According to PET-OMAD-S (machine-learned potential), ordered AlP0.5As0.5 [P3m1] (-2.4% biaxial strain parallel to (0001)) has a lowest optical phonon at the zone centre (negative if imaginary) of 74.03 cm⁻¹, a mean lattice thermal conductivity at 300 K of 40.64 W/(m K), a lattice thermal conductivity across the c axis at 300 K of 42.85 W/(m K), a lattice thermal conductivity along the c axis at 300 K of 36.22 W/(m K) and a mean lattice thermal conductivity at 300 K with a single isotope of each element of 40.64 W/(m K). According to r²SCAN, Cd2Hg4STe5 [P3m1] ([1-100] axis strained uniaxially by +1%) has a lowest optical phonon at the zone centre (negative if imaginary) of 13.21 cm⁻¹. At the SevenNet-l3i5 (machine-learned potential) level, TiNiAgAl [F-43m] (at 8 GPa) shows a lowest optical phonon at the zone centre (negative if imaginary) of 136.2 cm⁻¹. At the GGA-PBEsol level, Mg2NiZn [Fm-3m] shows a lowest optical phonon at the zone centre (negative if imaginary) of 100.3 cm⁻¹. According to r²SCAN, PbRe2O6 [P-31m] has a lowest optical phonon at the zone centre (negative if imaginary) of 54.24 cm⁻¹. According to r²SCAN, Au4Sn3 [I4/mmm] has a lowest optical phonon at the zone centre (negative if imaginary) of 17.21 cm⁻¹. According to r²SCAN+D3(BJ), AgAuCl4 [C2/c] (+1% biaxial strain parallel to (001)) has a lowest optical phonon at the zone centre (negative if imaginary) of 25.38 cm⁻¹. According to GGA-PBEsol, GaAl2N3 [Imm2] has a lowest optical phonon at the zone centre (negative if imaginary) of 211.1 cm⁻¹, a mean electronic relative permittivity of 4.986 and a long-wavelength refractive index (mean over directions) of 2.233. Experimentally, GaAl2N3 (alloy, P63mc) has a refractive index of 2.176 (film, in the basal plane, prism coupling at 632.8 nm). At the GGA-PBEsol level, SrTiSi2O7 [Cmcm] (+1.5% strain along [001], no Poisson relaxation) shows a lowest optical phonon at the zone centre (negative if imaginary) of 63.30 cm⁻¹, a mean electronic relative permittivity of 3.296 and a long-wavelength refractive index (mean over directions) of 1.815. At the r²SCAN level, NaPbIrH6 [P3m1] shows a lowest optical phonon at the zone centre (negative if imaginary) of 57.17 cm⁻¹, a mean electronic relative permittivity of 5.378, a long-wavelength refractive index (mean over directions) of 2.319 and a birefringence (extraordinary less ordinary index) of -0.328. At the GGA-PBEsol level, Ca6S5Se [C2/m] (at a pressure of 2 GPa) shows a lowest optical phonon at the zone centre (negative if imaginary) of 129.5 cm⁻¹, a mean electronic relative permittivity of 5.409 and a long-wavelength refractive index (mean over directions) of 2.326. At the LDA level, ScPb [Cmcm] shows a lowest optical phonon at the zone centre (negative if imaginary) of 43.00 cm⁻¹. At the r²SCAN+D3(BJ)-ATM level, Ba2LaSbO6 [C2/m] shows a lowest optical phonon at the zone centre (negative if imaginary) of 42.56 cm⁻¹, a mean electronic relative permittivity of 4.015 and a long-wavelength refractive index (mean over directions) of 2.004. At the HSE level, ScAgCuIn [F-43m] (+1% biaxial strain in the (001) plane) shows a lowest optical phonon at the zone centre (negative if imaginary) of 102.4 cm⁻¹. According to PET-MAD-S 1.6 (machine-learned potential), Ir2In2B [Immm] has a lowest optical phonon at the zone centre (negative if imaginary) of 98.66 cm⁻¹. At the GGA-PBEsol level, WMo2Al [P4_2/mmc] shows a lowest optical phonon at the zone centre (negative if imaginary) of 134.1 cm⁻¹, a resistivity from phonons at 300 K (in the basal plane) of 18.82 μΩ cm, a resistivity from phonons at 300 K (along c) of 22.99 μΩ cm, an electron-phonon coupling constant λ of 0.324 and an electrons' mean free path at 300 K of 7.316 nm. According to SevenNet-0 (machine-learned potential), BaGa2Sn3 [P6/mmm] has a lowest optical phonon at the zone centre (negative if imaginary) of -29.10 cm⁻¹. At the HSE level, Ta2AlC MAX phase [P63/mmc] (+2.4% biaxial strain in the (10-10) plane, other dimensions held) shows a lowest optical phonon at the zone centre (negative if imaginary) of 59.17 cm⁻¹. At the r²SCAN level, Sr2Cd3O5 [Cmmm] shows a lowest optical phonon at the zone centre (negative if imaginary) of -176.7 cm⁻¹. According to HSE, BaCdSe2O6 [R-3] (lattice fixed to that of BaSrSe2O6) has a lowest optical phonon at the zone centre (negative if imaginary) of 25.69 cm⁻¹. According to rVV10, Ge3S5Se [Cm] has a lowest optical phonon at the zone centre (negative if imaginary) of 61.06 cm⁻¹. According to MACE-MPA-0+D3(BJ) (machine-learned potential), Sn3SSe5 [R3] (+2.4% shear strain between [1-100] and [11-20]) has a lowest optical phonon at the zone centre (negative if imaginary) of 59.65 cm⁻¹. According to WC, L12 Ag3In ([111] axis strained uniaxially by -0.5%) (remark: doubtful: the k-mesh, or the interpolation on it, may be too coarse) has a lowest optical phonon at the zone centre (negative if imaginary) of 101.7 cm⁻¹. At the EAM (force field) level, Ti2TaMo3 [P4mm] shows a lowest optical phonon at the zone centre (negative if imaginary) of 94.64 cm⁻¹.